First-principles data

According to PBE, chromium arsenide in P63/mmc has a heat of formation of -0.17 eV atom⁻¹.
At the PBEsol level, YInGaN3 in C2/m shows a V/N of 12.3 A^3/atom.
According to PBE, an isolated sheet of CaH4ZnO4 (biaxial in-plane strain ε = +0.5%) has a VBM depth below vacuum of 4.38 eV.
According to MACE-MPA-0 (machine-learned potential), CdZnSSe in Pmm2 (+0.75% (100) biaxial strain) (remark: without LO-TO splitting) has a highest optical phonon frequency at Γ of 248 cm-1.
According to PBEsol, GaAl2As3 in P3m1 has a bulk modulus K of 71 GPa.
At the GLLB-SC level, Ge2NF in Aem2 shows an electron effective mass m* of 0.34 m_e.
According to PBEsol, Pt2InSb in Pmn21 (using the Pt2InAs cell parameters) has an electronic density of states near the Fermi level (within about 0.2 eV) of 0.307 states/eV per atom.
According to MEAM (force field), δ-Pd2Al3 in P-3m1 (+3% biaxial strain in the (11-20) plane) has an E_strained − E_unstrained of 13.39 meV per atom and a mean in-plane stress σ∥ (positive = tensile) of 4.564 GPa.
Experiment gives LiAlO2 (P41212) a formation enthalpy of -1190 kJ/mol (298 K, Kubaschewski's thermochemical tables). According to PBEsol, LiAlO2 in P41212 has a heat of formation of -2.75 eV atom⁻¹.
When MgZn3O4 (alloy, P63mc) is measured, the band gap is 3.83 eV (film, optical absorption). According to HSE06@PBE, MgZn3O4 in Pm (+1.5% [100]/[001] shear strain) has a calculated lowest direct band-gap energy E_dir of 3.001 eV.
At the GFN1-xTB (tight binding) level, Al6P5As in R3 shows a G_VRH of 36.14 GPa, a VRH Young's modulus of 92.35 GPa, an elastic stiffness constant C11 of 121.9 GPa, an elastic stiffness constant C12 of 49.67 GPa, an elastic stiffness constant C13 of 35.12 GPa and an elastic stiffness constant C33 of 140.1 GPa.
At the PBE level, Ba3TaTi2O9 in P4/mmm (+2% uniaxial strain along [110], other dimensions held) shows an electronic density of states near the Fermi level (within about 0.4 eV) of 0.190 states/eV per atom, a spin polarization near EF of 22.12 %, an E_strained − E_unstrained of 4.587 meV per atom and a uniaxial stress (tension positive) of 5.714 GPa.